DFT results

WC run on ZrS₂ [P4₂/nmc] finished: calculated minimum vertical band gap = 0.785 eV
HSE06@PBE run on zabuyelite (Li₂CO₃) [C2/c] finished: calculated minimum vertical band gap = 7.393 eV; vs experiment: optical gap 7.5 eV (roughly, between 7.1 and 7.6 eV by the onset's assumed shape, at 295 K, by reflection electron energy loss spectroscopy)
PET-OMat-S (machine-learned potential) run on Fe₂Ge₃Si [Fmm2] finished: compression modulus = 128 GPa
r2SCAN meta-GGA run on HfZrC2 [R-3m], +3% biaxial strain in the (0001) plane finished: density of states within about 0.2 eV of the Fermi energy = 0.132 states/eV per atom